Computed values

| Crystal | Symmetry | Functional | Atomic volume [Å³ per atom] | experiment |
|---|---|---|---|---|
| MgBrI | P3m1, no. 156 | DFT-LDA | 28.5 | - |
| orthorhombic TiNiSi | Pnma, no. 62 | SevenNet-l3i5 (machine-learned potential) | 13.2 | volume 13.19 Å³/atom (diffraction) |
| CuSn4 | Ccce, no. 68 | DFT (PBE) | 24.6 | - |
| hexagonal trilithium antimonide | - | DFT-LDA | 18.4 | volume 19.88 Å³/atom (diffraction) |
| MnFePdNi | P4mm | DFT (PBEsol) | 12.5 | - |
| Sn3GeTe4 | R3m, no. 160 | DFT (PBEsol) | 30.3 | - |
| Cd5S4Se | R3m, no. 160 | PET-OMat-S (machine-learned potential) | 26.9 | - |
| Al4Sb3As | P-43m, no. 215 | DFT (r2SCAN) | 27.8 | - |
| Zn8Se2TeS5 | Pm, no. 6 | DFT (PBE) | 22.0 | - |
| PtPdSi2 | Pmn21, no. 31 | PET-MAD-S 1.6 (machine-learned potential) | 14.9 | - |
| Cs2Sn2Cl3Br3 | Amm2, no. 38 | DFT (PBE) | 38.2 | - |
| PtCo3 | Cmmm, no. 65 | DFT (PBEsol) | 11.8 | - |
| Ti3VO8 | Cm | DFT (PBEsol) | 11.6 | - |
| Cs3Rb5Pb2Cl12 | R32, no. 155 | PET-MAD-S 1.6+D3(BJ) (machine-learned potential) | 34.7 | - |
| L10 FeNi | - | SevenNet-0 (machine-learned potential) | 11.3 | volume 11.49 Å³/atom (diffraction) |
| mercury(II) sulfate (HgSO4) | Pmn21, no. 31 | PBE+D3(BJ) | 13.2 | volume 12.65 Å³/atom (diffraction) |